Zn3Ga2Se6 in R3, +2% biaxial strain in the (10-10) plane / r2SCAN meta-GGA / mean atomic volume: 24.6 A^3/atom
C4H4Cl2HgN2O in P21/c, at p = 6 GPa / PET-OMat-S+D3(BJ) (machine-learned potential) / mean atomic volume: 10.8 A^3/atom; vs experiment: C4H4Cl2HgN2O (P21/c) at ambient pressure: volume 13.60 Å³/atom (295 K, diffraction)